DFT (PBEsol) gives tetragonal CaCuO2 [P4/mmm] (at 20 GPa) a N(E) within ~0.2 eV of E_F of 0.167 states/eV per atom, a mean Fermi velocity ⟨v_F⟩ of 6.842 10⁵ m/s, a Drude ħω_p (rms average over x, y and z) of 4.654 eV, an ab-plane unscreened plasma frequency of 5.668 eV, a c-axis unscreened plasma energy of 0.852 eV and a mean ρ_0 × λ over crystal directions of 16.48 10⁻¹⁶ Ω m². Measurements on Mo (Im-3m) find a plasma energy of 7.5 eV. Measurements on Mo (Im-3m) find a product of resistivity and mean free path of 7.7 10⁻¹⁶ Ω m² (film, 295 K, by Fuchs' model, Fuchs-Sondheimer fit of resistivity against thickness). DFT (PBEsol) gives body-centered cubic Mo a N(E) within ~0.2 eV of E_F of 0.621 states/eV per atom, a mean Fermi velocity ⟨v_F⟩ of 8.056 10⁵ m/s, a Drude ħω_p (rms average over x, y and z) of 8.841 eV and a mean ρ_0 × λ over crystal directions of 5.856 10⁻¹⁶ Ω m². DFT (PBE) predicts that TaP [P63/mmc] (on the lattice of VP) has a N(E) within ~0.2 eV of E_F of 0.322 states/eV per atom. When unstrained Pd (Fm-3m) is measured, the plasma energy is 5.46 eV (Drude fit by eye to infrared optical constants), the plasma energy is 5.67 eV (from infrared Drude fit, optical) and the plasma energy is 6.5 eV (crystalline, Drude range up to 0.16 eV, damping 0.16 eV, optical). DFT-LDA predicts that fcc Pd (-1.2% uniaxial strain along [001]) has a N(E) within ~0.2 eV of E_F of 2.120 states/eV per atom, a mean Fermi velocity ⟨v_F⟩ of 3.014 10⁵ m/s, a Drude ħω_p (rms average over x, y and z) of 7.504 eV, an ab-plane unscreened plasma frequency of 7.525 eV, a c-axis unscreened plasma energy of 7.462 eV and a mean ρ_0 × λ over crystal directions of 4.014 10⁻¹⁶ Ω m².